DFT results

PBE+D3(BJ) predicts that a two-dimensional (2D) nanosheet of MgGeBr$_6$ (R3, No. 146) (1 monolayer) has a calculated direct gap E$_g$,dir of 1.589 eV.
Experimentally, InSe (P63/mmc) has a band gap of 1.27 eV (300 K, optical absorption). HSE06@PBE gives β-InSe a calculated direct gap E$_g$,dir of 0.980 eV.
As measured, bulk GaSe (P63/mmc) has a smallest direct gap of 1.97 eV (powder, diffuse reflectance). PBE+D3(BJ) gives a two-dimensional (2D) nanosheet of β-GaSe (P6$_3$/mmc, No. 194) (layer count 3) a calculated direct gap E$_g$,dir of 1.315 eV.
In the lab, bulk Ga0.2In0.8Sb (alloy, F-43m) shows a band gap of 0.23 eV (polycrystal, 300 K, electrical and optical). DFT (r2SCAN) predicts that the In$_4$GaSb$_5$ (11$\bar{2}$0) surface (R3m, No. 160) (9.3 Å thick) has a calculated direct gap E$_g$,dir of 0.991 eV.
As measured, GaAlO3 (alloy, R-3c) has a band gap of 6.45 eV (film, XPS energy-loss onset). HSE06@PBE predicts that β-GaAlO$_3$ has a calculated direct gap E$_g$,dir of 4.843 eV.
PBE0@PBE gives the zinc-blende SiGe (110) surface (5.9 Å slab, dangling bonds saturated with H) a calculated direct gap E$_g$,dir of 2.818 eV.
Measurements on MgTa2O6 (P42/mnm) find an optical gap of 4.28 eV (at an unstated temperature, from the absorption edge in transmission, on a single crystal). HSE06@PBE gives the trirutile-type MgTa$_2$O$_6$ (100) surface (4.7 Å thick) a calculated direct gap E$_g$,dir of 5.404 eV.
hybrid DFT (HSE06) gives the CdHg$_4$S$_5$ (100) surface (Imm2, No. 44) (8.3 Å thick) a calculated direct gap E$_g$,dir of 1.738 eV.
RPBE gives the O3-NaScO$_2$ (11$\bar{2}$0) surface (9.4 Å thick) a calculated direct gap E$_g$,dir of 3.396 eV.
DFT-LDA gives a thin film exposing the (11$\bar{2}$0) face of ZnSe (thickness ~8 Å, Te replacing the outermost Se atoms) a calculated direct gap E$_g$,dir of 2.248 eV.
DFT (PBEsol) predicts that a thin film exposing the (111) face of Na$_2$S (thickness ~11 Å, Li replacing the outermost Na atoms) has a calculated direct gap E$_g$,dir of 2.702 eV.
DFT (PBE) gives the InGaAlP$_3$ (11$\bar{2}$0) surface (P3m1, No. 156) (8.0 Å thick) a calculated direct gap E$_g$,dir of 1.636 eV.
As measured, HfNCl (R-3m) has a smallest direct gap of 4.0 eV (powder, optical spectroscopy). GLLB-SC predicts that alpha-HfNCl has a calculated direct gap E$_g$,dir of 3.796 eV.
HSE06@PBE gives the Cd$_3$SeS$_2$ (100) surface (Imm2, No. 44) (8.4 Å thick) a calculated direct gap E$_g$,dir of 2.420 eV.
HSE06@PBE gives RbLiF$_2$ (C2/c, No. 15) a calculated direct gap E$_g$,dir of 8.659 eV.
Measurements on bulk Rb3Sb (β, Fm-3m) find a band gap of 1.0 eV. DFT (PBEsol) predicts that the hexagonal Rb$_3$Sb (0001) surface (22.3 Å thick) has a calculated direct gap E$_g$,dir of 0.391 eV.
DFT (PBE) gives SnZnSe$_2$ (R3m, No. 160) a calculated direct gap E$_g$,dir of 0.722 eV.
hybrid DFT (HSE06) gives the (11-20) surface of K4BePAs (R3m) (8.5 Å film) a calculated direct gap E$_g$,dir of 0.712 eV.
Experimentally, BP (F-43m) has a smallest direct gap of 4.25 eV (film, photo- and electroreflectance). WC gives the c-BP (110) surface (11.2 Å thick) a calculated direct gap E$_g$,dir of 1.068 eV.
Measurements on MoSe2 (P63/mmc) find a smallest direct gap of 1.42 eV (bulk). HSE06@PBE gives 3R-MoSe$_2$ a calculated direct gap E$_g$,dir of 1.929 eV.
DFT (PBEsol) gives the Bi$_2$O$_2$S (100) surface (I4/mmm, No. 139) (3.8 Å thick) a calculated direct gap E$_g$,dir of 1.681 eV.
As measured, YTaO4 (C2/c) has an optical gap of 5.0 eV (single crystal, absorption edge from Tauc plots of polarized transmittance). DFT (PBE) predicts that M'-YTaO$_4$ has a calculated direct gap E$_g$,dir of 4.428 eV.
HSEsol predicts that the Cu$_2$InAlO$_4$ (10$\bar{1}$0) surface (P$\bar{3}$m1, No. 164) (13.3 Å thick) has a calculated direct gap E$_g$,dir of 2.122 eV.
DFT (r2SCAN) predicts that the Ga$_2$AlAsSb$_2$ (11$\bar{2}$0) surface (P3m1, No. 156) (4.2 Å thick) has a calculated direct gap E$_g$,dir of 1.794 eV.
As measured, bulk WMoSe4 (alloy, P63/mmc) has a smallest direct gap of 1.56 eV (optical absorption at room temperature). hybrid DFT (HSE06) gives a two-dimensional (2D) nanosheet of WMoSe$_4$ (Pmma, No. 51) (layer count 2) a calculated direct gap E$_g$,dir of 1.873 eV.
DFT (PBE) predicts that CdZn2S3 (I-4m2) has a calculated direct gap E$_g$,dir of 1.533 eV.
PBE0@PBE gives Ca$_2$OsH$_6$ (Fm$\bar{3}$m, No. 225) a calculated direct gap E$_g$,dir of 4.861 eV.
hybrid DFT (HSE06) gives a sheet of Sb4Se3Te3 (Pm) (2 layers) a calculated direct gap E$_g$,dir of 0.662 eV.
Experiment gives GaP0.5As0.5 (alloy, F-43m) a smallest direct gap of 2.04 eV (polycrystal, 1e+17 carriers per cm³, 300 K, electroreflectance). PBE+D3(BJ) gives the CuPt-ordered Ga$_2$PAs (11$\bar{2}$0) surface (R3m, No. 160) (5.9 Å thick) a calculated direct gap E$_g$,dir of 0.676 eV.
PBE+D3(BJ) predicts that a two-dimensional (2D) nanosheet of BiSbTe$_3$ (R3m, No. 160) (layer count 3) has a calculated direct gap E$_g$,dir of 0.357 eV.
BLYP gives the Ga$_3$Al$_2$P$_4$As (11$\bar{2}$0) surface (R3m, No. 160) (7.9 Å thick) a calculated direct gap E$_g$,dir of 1.698 eV.
hybrid DFT (HSE06) predicts that the GeSiO$_4$ (010) surface (Cmmm, No. 65) (12.4 Å thick) has a calculated direct gap E$_g$,dir of 3.831 eV.